DFT results

Q: What does DFT (PBEsol) give for Pd3Ru3GeSi2 (P-6) (on the lattice of Pd3Ni3GeSi2)?
A: The mean nearest-neighbor separation is 2.372 Å and the mean Ru-site bond distance (CN = 4) is 2.335 Å.

Q: What does DFT (PBE) give for KLaTi2O6 (potassium lanthanum titanium oxide) (Amm2) (remark: doubtful)?
A: The directional harmonic mean hole mass ⟨1/mh*⟩⁻¹ is 1.279 m₀.

Q: What does PET-OMat-S (machine-learned potential) give for NbSiC2 (P3m1)?
A: The formation energy per atom is 0.14 eV atom⁻¹.

When unstrained RbVCl3 (P63/mmc) is measured, the volume is 25.77 Å³/atom (diffraction).
Task: estimate the DFT (PBE) result for RbVCl3 (rubidium vanadium chloride) (P63/mmc) (under biaxial strain of +0.75% in the (0001) plane).
Answer: volume per atom 27.9 Å³/atom

Task: estimate the PET-OMat-S (machine-learned potential) result for the Fe-Co-Ni compound Fe2Co3Ni3 (Pmmm) (uniaxial strain ∥ [100]: +2.4%, transverse dimensions constant).
Answer: E_strain 4.598 meV atom⁻¹ and uniaxial stress (tension positive) 5.491 GPa

Q: What does PET-OMat-S (machine-learned potential) give for Hf3Ti5N8 (P2/m) (+2% biaxial strain in the (001) plane)?
A: The volume per atom is 10.7 Å³/atom.

Q: What does DFT (PBEsol) give for LiNbO2S (Cc) (remark: doubtful)?
A: The directional harmonic mean hole mass ⟨1/mh*⟩⁻¹ is 0.754 m₀.

Q: What does DFT (PBE) give for the Ni-Zn-Ga compound NiZnGa4 (C2/m) (under biaxial strain of -1.5% in the (001) plane)?
A: The density of states within about 0.2 eV of the Fermi energy is 0.318 states/eV per atom.

In the lab, GaN (P63mc) shows a highest zone-centre phonon of 692 cm⁻¹ (300 K, inelastic x-ray scattering).
Task: estimate the SevenNet-l3i5 (machine-learned potential) result for gallium nitride (remark: without LO-TO splitting).
Answer: highest phonon wavenumber at q = 0 (without LO–TO splitting) 653 cm^-1

Q: What does optB88-vdW give for Ti2Ta2NbVC6 (Amm2)?
A: The density of states within about 0.4 eV of the Fermi energy is 0.397 states/eV per atom.

Task: estimate the DFT (PBEsol) result for Na2TeCl3Br3 (R3m).
Answer: formation energy per atom -1.06 eV atom⁻¹

Q: What does DFT (PBE) give for MgAgN (Pnma) (+1.6% uniaxial strain along [100])?
A: The density of states within about 0.4 eV of the Fermi energy is 0.169 states/eV per atom.